Calculated properties

DFT (PBEsol) predicts that Zr2IrRuNi2Si4 (space group C222, no. 21) has a calculated electronic band gap of 0.00 eV.
rSCAN gives a 2D sheet of calcium iodide (CaI2) a conduction band minimum below the vacuum level of 2.74 eV.
PBE+U predicts that BaSrGe2O6 (space group P4/mmm, no. 123) has a calculated electronic band gap of 0.00 eV.
PET-OMat-S (machine-learned potential) predicts that CuIn2PS2 (space group I-4m2) has an average volume per atom of 23.2 Å³/atom.
DFT (PBEsol) gives copper indium sulfide (CuInS2) (space group P3m1, no. 156) a density ρ of 4.840 g/cm3, a mean nearest-neighbour (NN) spacing of 2.326 Å, a lattice parameter a of 3.872 Å, a c-axis length of 6.408 Å and a shortest interatomic distance involving Cu of 2.285 Å. As measured, CuInS2 (tetragonal, I-42d) has a density of 4.73 g/cm³.
revPBE gives La2FeAlO6 (space group C2/m, no. 12) (remark: doubtful: it includes the strain energy of another functional's geometry) a ΔEf of -2.84 eV atom⁻¹.
DFT (r2SCAN) gives VW2N3 (space group Amm2, no. 38) an average volume per atom of 9.7 Å³/atom.
PET-OMat-S (machine-learned potential) gives B2 PtAl (space group Pm-3m) (remark: without LO-TO splitting) a highest phonon wavenumber at q = 0 (without LO–TO splitting) of 209 1/cm.
DFT (PBEsol) gives LuYCu6 (space group R-3m) a density ρ of 8.334 g/cm3, a mean nearest-neighbour (NN) spacing of 2.516 Å, a lattice parameter a of 4.125 Å, a c-axis length of 26.17 Å and a first-shell ⟨d⟩ at the Cu site of 2.798 Å.
MACE-MPA-0 (machine-learned potential) gives NaCl-type tin monophosphide (-3% uniaxial strain along [001]) (remark: without LO-TO splitting) a highest phonon wavenumber at q = 0 (without LO–TO splitting) of 195 1/cm.
DFT (PBEsol) gives CsLaHf2Se6 (space group P-6m2, no. 187) a ΔEf of -1.33 eV atom⁻¹.
PET-OMAD-S (machine-learned potential) gives TiSiC2 (space group P3m1) an average volume per atom of 11.6 Å³/atom.
DFT (LDA) gives Hg2SeTe (space group R3m) (+2% biaxial strain in the (10-10) plane) a ΔE vs. the undeformed cell of 4.835 meV/atom and an average in-plane stress (tensile positive) of 1.288 GPa.
rev-vdW-DF2 predicts that Nb2SSe2Te (space group P3m1, no. 156) has a ΔEf of -0.83 eV atom⁻¹.
DFT (LDA) gives MoTe4Br (space group P-1) (at 4 GPa) a hole effective mass (harmonic mean over directions) of 0.555 m₀.
PBE+D3(BJ) predicts that In6Ga2Te3Se5 (space group Pm, no. 6) (-1% biaxial strain in the (001) plane) has an average volume per atom of 30.0 Å³/atom.
HSE06@PBE gives rutile-type silica a calculated electronic band gap of 7.16 eV. Experimentally, SiO2 (P42/mnm) has an optical gap of 8.75 eV (single crystal, 290 K, optical absorption threshold).
DFT (PBEsol) predicts that NiFe (space group R-3m) has a magnetization M of 1.53 Bohr magnetons per atom. Measurements on Fe0.5Ni0.5 (alloy, Fm-3m) find a saturation moment per atom of 1.65 μB (magnetisation).
DFT (PBE) gives Sc2S3 (space group C2/m) (+1% uniaxial strain along [010]) an average volume per atom of 21.5 Å³/atom.
MS2 predicts that B1 lead selenide has a longitudinal sound velocity vl (polycrystalline) of 3.332 km/s, a speed of sound (shear waves, polycrystal) of 1.891 km/s and a Debye temperature from elastic constants of 204.4 K. As measured, PbSe (Fm-3m) has a longitudinal speed of sound of 3220 m/s (NaCl type), a transverse speed of sound of 1760 m/s (NaCl type) and a Debye temperature of 138 K (cubic, single crystal).
DFT (LDA) predicts that GeTiO3 (space group Pm-3m, no. 221) has a calculated electronic band gap of 1.92 eV.
AM05 gives CsCl-type nickel monoaluminide a density of states N(E) averaged over approximately EF ± 0.2 eV of 0.411 states/eV per atom, a Voigt–Reuss–Hill shear modulus of 82.08 GPa, a VRH Young's modulus of 212.6 GPa, a C11 of 226.6 GPa, a C12 of 146.1 GPa and a C44 of 131.8 GPa. In experiments on it, the shear modulus is 76 GPa, the Young's modulus is 188 GPa, the C11 is 211.5 GPa (B2), the C12 is 135.4 GPa (single crystal) and the C44 is 116.8 GPa (single crystal).
DFT (PBE) predicts that KSrCO3F (space group P-6m2, no. 187) (-2% biaxial strain in the (0001) plane) has a me* of 0.61 m₀.
DFT (PBEsol) predicts that Ba2SrTi3O9 (space group P4/mmm) (-1.5% uniaxial strain along [100]) has a ΔE vs. the undeformed cell of 2.596 meV/atom and a stress along the uniaxial loading direction (positive for tension) of -4.382 GPa.
WC gives alpha-molybdenum diboride a density of states N(E) averaged over approximately EF ± 0.2 eV of 0.497 states/eV per atom and an average Fermi velocity of 6.393 10⁵ m/s.
AM05 predicts that a 2D sheet of ordered SnS1.5Se0.5 (on the lattice of Mo2S3Se) (remark: doubtful) has a WF of 5.27 eV.
DFT (r2SCAN) predicts that TaWAs2 (space group Pmm2, no. 25) (-1.5% uniaxial strain along [001], other dimensions held) has a density of states N(E) averaged over approximately EF ± 0.2 eV of 0.366 states/eV per atom and an average Fermi velocity of 4.780 10⁵ m/s.
HSE06@PBE predicts that ZnAl2S4 (space group Fd-3m) (+1.6% uniaxial strain along [110], other dimensions held) has a calculated electronic band gap of 3.29 eV. Experiment gives unstrained ZnAl2S4 (spinel, Fd-3m) a band gap of 3.42 eV.
DFT (PBE) predicts that CaAl2Si2 (space group P-3m1, no. 164) (on the lattice of SrAl2Si2) has a density of states N(E) averaged over approximately EF ± 0.2 eV of 0.110 states/eV per atom.
DFT (r2SCAN) predicts that KLiNb2O6 (space group R3m) (-0.8% biaxial strain in the (0001) plane) (remark: doubtful) has a c-axis length of 16.29 Å.
DFT (LDA) predicts that ordered Sb2Se0.5Te2.5 (space group C2/m, no. 12) (-1.5% uniaxial strain along [100]) has a first-shell Te bond distance (max.) of 3.093 Å and a mean ε_trans of 0.437 %.
PET-MAD-S 1.6 (machine-learned potential) predicts that In2GaB3N6 (space group Cm) has a ΔEf of -0.33 eV atom⁻¹.